Lattice constant c: theory against experiment

UCu4Al8 (I4/mmm): calculated: GGA-PBEsol 5.062 Å | measured: 5.104 Å (CeMn4Al8 type)
C40 NbGe2: calculated: r²SCAN 6.775 Å | measured: 6.778 Å (CrSi2 type); 6.787 Å (single crystal, single-crystal X-ray diffraction); 6.783 Å (X-ray diffraction); 6.809 Å (C40)
BaAlBO3F2 (P63/m): calculated: HSE06 9.465 Å; r²SCAN 9.375 Å | measured: 9.398 Å (diffraction)
AlTi4N3 (P63/mmc): calculated: LDA 23.06 Å; AM05 23.27 Å; rev-vdW-DF2 23.36 Å; r²SCAN 23.41 Å; HSE06 23.28 Å; GGA-PBEsol 23.25 Å; r2SCAN+D4 23.34 Å; GGA-PBE 23.47 Å | measured: 23.385 Å (hexagonal); 23.372 Å (Rietveld refinement of neutron and X-ray powder diffraction); 23.381 Å (powder, X-ray diffraction); 23.396 Å (diffraction)
BaMo3Se3 (P63/m): calculated: r²SCAN 4.498 Å | measured: 4.31 Å
EuCo2P2 (I4/mmm): calculated: GGA-PBEsol 9.664 Å | measured: 11.337 Å (ThCr2Si2-type tetragonal, 300 K, powder XRD); 11.348 Å (tetragonal ThCr2Si2-type, 300 K, diffraction)
LaZnPO (P4/nmm): calculated: HSE06 8.954 Å; r²SCAN 8.932 Å; GGA-PBE 8.952 Å | measured: 8.906 Å (tetragonal, isostructural with LaFePO, 300 K, powder XRD); 8.91 Å; 8.908 Å (powder)
Mg2EuAs2 (P-3m1): calculated: GGA-PBEsol 7.098 Å | measured: 7.321 Å (X-ray diffraction)
DyRhIn5 (P4/mmm): calculated: GGA-PBEsol 7.408 Å | measured: 7.394 Å (single crystal, single-crystal X-ray diffraction)
hematophanite (Pb4Fe3O8Cl): calculated: r²SCAN 15.47 Å | measured: 15.287 Å (hematophanite, X-ray diffraction); 15.252 Å (10 K, neutron powder diffraction)
γ'-MoC: calculated: r2SCAN+D4 10.59 Å; LDA 10.62 Å; GGA-PBEsol 11.31 Å; RPBE 10.73 Å; r²SCAN 11.34 Å; PBE0 10.49 Å; revTPSS 10.71 Å; GGA-PBE 10.71 Å | measured: 10.97 Å (γ′, hexagonal, x-ray diffraction)
Ba2Zn3As2O2 (I4/mmm): calculated: GGA-PBEsol 19.46 Å | measured: 19.713 Å
ScCuSn (P63mc): calculated: r²SCAN 6.893 Å | measured: 6.83 Å (powder and single-crystal XRD)
Zr5Te4 (I4/m): calculated: r²SCAN 3.881 Å | measured: 3.842 Å (293 K, diffraction)
U2N2S (P-3m1): calculated: GGA-PBEsol 6.375 Å | measured: 6.61 Å (Ce2O2S type, neutron diffraction)
Cr2TeO6 (P42/mnm): calculated: HSE06 9.019 Å; PBE+U 9.185 Å | measured: 8.995 Å (4 K, neutron powder diffraction)